First-principles data

- L12 FePd3 (Pm-3m): DFT-PBE avg. Fermi velocity v_F 2.754 10⁵ m/s, spin polarization around the Fermi energy -52.37 %, Hill-averaged shear modulus G_H 67.52 GPa, Young's modulus E in the Hill approximation 178.7 GPa, C11 224.6 GPa, C12 141.2 GPa; vs experiment: C11 206 GPa (L12 ordered (Cu3Au type), 80 K)
- CuNi7C2 (P4/mmm): DFT (LDA) crystallographic density D_x 8.444 g/cc, mean NN distance 1.973 Å, unit-cell parameter a 5.133 Å, c lattice constant 3.720 Å, first-shell ⟨d⟩ at the Ni site 2.363 Å
- Hf5Ge3 (P6_3/mcm), ε_biax = -1.5% in the (10-10) plane: DFT-r2SCAN density of states within about 0.4 eV of the Fermi energy 0.435 states/eV per atom, energy relative to the unstrained structure 8.067 meV atom⁻¹, average in-plane stress (σ_xx + σ_yy)/2 (tensile > 0) -4.526 GPa
- calcite-type GaBO3, -0.5% axial strain in the [1-100] direction: HSE06@PBE computed E_g (direct) 6.067 eV
- Hg4SeTe3 (P-43m), -2.4% uniaxial strain along [111]: PBE0 (remark: doubtful: the step to a band edge, which was taken from another method's bands, may not hold here) computed band-gap energy 0.8 eV
- ordered AlSb0.75As0.25 (P-43m): DFT-r2SCAN mean atomic volume 28 A^3/atom
- ZnN2H4Se (P2_1): PET-OMAD-S (machine-learned potential) mean atomic volume 11 A^3/atom
- HfZr2NbO8 (Pmm2), -0.8% axial strain in the [001] direction: DFT-PBE mean atomic volume 11 A^3/atom
- CuInSe2 (Pmn2_1), ε_biax = +1% in the (010) plane: DFT-PBE longest Se bond length in the first coordination shell 2.719 Å, ε_zz (z normal to the (010) plane) -0.800 %
- LiLaW2O8 (I-4), -3% biaxial strain in the (001) plane: DFT-PBEsol unit-cell parameter a 5.138 Å, c lattice constant 11.53 Å, crystallographic density D_x 7.001 g/cc, mean NN distance 1.899 Å, shortest W–neighbor distance in the first coordination shell 1.797 Å, longest W bond length in the first coordination shell 1.797 Å
- CuIn (P-3m1): DFT-r2SCAN density of states within about 0.2 eV of the Fermi energy 0.338 states/eV per atom
- β-SnSe, ε_biax = +1% in the (010) plane: rev-vdW-DF2 wavenumber of the lowest-lying optical phonon at the Brillouin zone centre (negative if imaginary) -54.31 cm^-1
- vacancy-ordered double perovskite Cs2MoCl6 (Fm-3m): SevenNet-l3i5 (machine-learned potential) bulk modulus 10 GPa
- ordered MnZr0.5Ti0.5O3 (R3): PBE+U (remark: doubtful) conduction-band effective mass 2.26 m_e
- ordered In0.375Ga0.625Se, two-dimensional crystal, strained -2% along both in-plane axes: DFT (LDA) mean NN distance 2.453 Å, vertical height h between the lowest and highest atoms 5.351 Å, shortest In–neighbor distance in the first coordination shell 2.541 Å, longest In bond length in the first coordination shell 2.692 Å
- PdAuSn6Bi2 (P2): DFT-PBEsol (remark: doubtful) density of states within about 0.2 eV of the Fermi energy 0.385 states/eV per atom
- Ga4TeSe3 (P3m1), -2.25% uniaxial strain along [1-100], other dimensions held: HSE06@PBE computed band-gap energy 1.0 eV
- ordered Hg0.75Zn0.25 (I4/mmm): PBE+D4 mean atomic volume 22 A^3/atom
- ordered TlIn0.5Ga0.5Se2 (I-42m), +3% axial strain in the [001] direction: DFT-r2SCAN computed band-gap energy 1.2 eV
- wurtzite BeTe (P6_3mc), +1.5% axial strain along [11-20] at fixed cross-section: PBE+SOC energy relative to the unstrained structure 2.889 meV atom⁻¹, uniaxial stress (tension positive) 2.537 GPa
- ordered Ge0.25Si0.75 (P3m1), ε_biax = -1% in the (10-10) plane: GFN1-xTB (tight binding) energy relative to the unstrained structure 2.366 meV atom⁻¹, average in-plane stress (σ_xx + σ_yy)/2 (tensile > 0) -1.692 GPa
- ZrTi3O8 (Pm): DFT-HSE06 computed band-gap energy 4.5 eV
- GaN, +2.4% equibiaxial strain in (11-20), other strain components zero: DFT-PBE (remark: doubtful) average high-frequency dielectric constant 6.437, static refractive index n(0) averaged over directions 2.537; vs experiment: unstrained GaN (wurtzite, P63mc): electronic permittivity 5.4, refractive index 2.4 (at 555 nm, 300 K)
- Fe2Pt3AuNi2 (Pmm2): DFT-PBEsol crystallographic density D_x 15.61 g/cc, mean NN distance 2.591 Å, unit-cell parameter a 3.731 Å, lattice constant b 3.831 Å, c lattice constant 7.524 Å, mean distance d_avg of the 12 nearest atoms from the Au site 2.710 Å